Bi2GeTe4 (R-3m): theory against experiment

Volume: calculated: GGA-PBEsol 30.98 Å³/atom; optPBE-vdW 34.15 Å³/atom; PET-MAD-S 1.6 (machine-learned potential) 31.56 Å³/atom; optB88-vdW 33.3 Å³/atom; the RPA on the volume (on r²SCAN's orbitals) 32.09 Å³/atom; r²SCAN 33.67 Å³/atom; r²SCANh 33.09 Å³/atom; vdW-DF-cx 31.65 Å³/atom; DFT-LDA 30.97 Å³/atom; vdW-DF-C09 31.77 Å³/atom; rev-vdW-DF2 32.48 Å³/atom; vdW-DF3-opt2 32.31 Å³/atom; GFN1-xTB (tight binding) 28.13 Å³/atom; GGA-PBE 32.07 Å³/atom | lab: 29.61 Å³/atom (diffraction)
Highest zone-center phonon (calculated without LO-TO splitting): calculated: optPBE-vdW 143 cm⁻¹; DFT-LDA 152.7 cm⁻¹; optB88-vdW 151.1 cm⁻¹; GFN1-xTB (tight binding) 180.9 cm⁻¹; r²SCAN+rVV10 153 cm⁻¹; rVV10 139.7 cm⁻¹ | lab: 152 cm⁻¹ (single crystal, 300 K, Raman scattering)
Density: calculated: GGA-PBEsol 7.58 g/cm³; r²SCAN+rVV10 7.31 g/cm³; vdW-DF-cx 7.5 g/cm³; r²SCAN+D4 7.24 g/cm³; rev-vdW-DF2 7.306 g/cm³; r²SCANh 7.18 g/cm³; r²SCAN 7.05 g/cm³; vdW-DF3-opt2 7.35 g/cm³; optB86b-vdW 7.33 g/cm³; HSE06+D3 7.82 g/cm³; optB88-vdW 7.13 g/cm³; rVV10 7 g/cm³; GGA-PBE 7.405 g/cm³ | lab: 7.54 g/cm³ (hexagonal, experimental density)